Simulation summary

Formula & Space group & Case & Theory & Remark & Result & measured \\
\hline
AsBGa5Sb5 & Pmm2 & - & PET-OMat-S (machine-learned potential) & - & elastic Debye temperature θD 236.3 K & - \\
wurtzite silicon carbide & - & - & DFT (PBE) & - & mean atomic volume 10.5 Å³/atom & volume 10.34 Å³/atom (diffraction) \\
Sb4Se3Te3 & - & sheet, +2.25% uniaxial strain along a shortest lattice vector, other dimensions held & LAK & - & ionization potential 5.29 eV & - \\
FeMo3N4 & P2/m & - & RPBE & - & net magnetization 0.37 Bohr magnetons per atom & - \\
BaO6PbTi2 & Pmm2 & ε_biax = +1.6% in the (010) plane, all other strains zero & DFT (PBE) & doubtful: it relaxed to a cell whose proportions differ from the given one's by over 8% & electron effective mass 0.90 m0 & - \\
BiPb11 & Pmm2 & -0.8% axial strain in the [001] direction & DFT (PBEsol) & doubtful: the k-mesh, or the interpolation on it, may be too coarse & unit-cell parameter a 3.489 Å; lattice constant b 17.11 Å; unit-cell parameter c 5.964 Å; mean nearest-neighbour distance 3.449 Å; shortest Bi nearest-neighbour distance 3.450 Å; maximum distance from Bi to its first-shell neighbors 3.583 Å & - \\
ordered In0.5Ga0.5N & R-3m & - & MACE-MPA-0 (machine-learned potential) & - & mean atomic volume 11.3 Å³/atom & - \\
wurtzite cadmium sulphide & - & - & GW (G0W0 from PBE) & - & calculated minimum vertical band gap 1.889 eV & band gap 2.4 eV (295 K) \\
Hf2S3Se & - & sheet & HSE06@PBE & - & calculated minimum vertical band gap 1.748 eV & - \\
cubic calcium zirconium oxide & - & - & DFT (PBEsol) & - & heat of formation -3.19 eV/atom & CaZrO3 (Pnma): formation enthalpy -1765.2 kJ/mol (298 K) \\
AlGaInN3 & Imm2 & (001) in-plane biaxial strain of +3.6% & DFT (PBEsol) & - & electron effective mass 0.14 m0 & - \\
CrFeNi2P2 & P-62m & - & DFT (PBEsol) & - & electronic density of states near the Fermi level (within about 0.4 eV) 0.797 states/eV per atom; spin polarization ratio near the Fermi energy -21.34 %; largest local magnetic moment (spin contribution) 1.643 μ_B & - \\
S2Se6Sn3Ti & P-3m1 & - & HSE06 hybrid DFT & - & calculated minimum vertical band gap 0.999 eV & - \\
GaB5N4P2 & Amm2 & at 4.5 GPa & GFN1-xTB (tight binding) & - & mean atomic volume 10.5 Å³/atom & - \\
CoF5OV & P3_1 & - & PBE+U & - & largest local magnetic moment (spin contribution) 2.790 μ_B & - \\
ScNiP & F-43m & - & DFT-LDA & - & bulk elastic modulus 165 GPa & - \\
alpha-cesium chloride & Pm-3m & (111) in-plane biaxial strain of +1% & PBE0@PBE & - & calculated minimum vertical band gap 7.428 eV & unstrained CsCl (CsCl type, Pm-3m): band gap 8.3 eV (mostly low-temperature values) \\
ordered Sc0.5Ga0.5N & P3m1 & - & SevenNet-0 (machine-learned potential) & - & mean atomic volume 13.3 Å³/atom & - \\
CN3Ta2W2 & Imm2 & +1.2% axial strain in the [100] direction & DFT (PBEsol) & - & mean atomic volume 10.5 Å³/atom & - \\
BrCs2I5Pb & I4mm & - & PW91 & - & calculated E_gap 0.00 eV & - \\
ordered W0.25Mo0.75Te2 & Pmm2 & - & GLLB-SC & - & calculated minimum vertical band gap 1.192 eV & - \\
nickel(II) bromide & P-3m1 & under an applied pressure of 3 GPa & DFT-LDA & - & largest local magnetic moment (spin contribution) 1.266 μ_B & NiBr2 (R-3m) at ambient pressure: ordered moment 2 μB (for Ni) \\
ottemannite tin sesquisulfide & Pnma & - & HSE06 hybrid DFT & - & calculated minimum vertical band gap 1.165 eV & - \\
ordered GaTe0.25Se0.5S0.25 & Cm & (001) in-plane biaxial strain of +2.4% & rev-vdW-DF2 & - & unit-cell parameter a 11.17 Å; lattice constant b 6.500 Å; unit-cell parameter c 7.781 Å; density 4.966 g/cm3; mean nearest-neighbour distance 2.579 Å; shortest Se nearest-neighbour distance 2.480 Å & - \\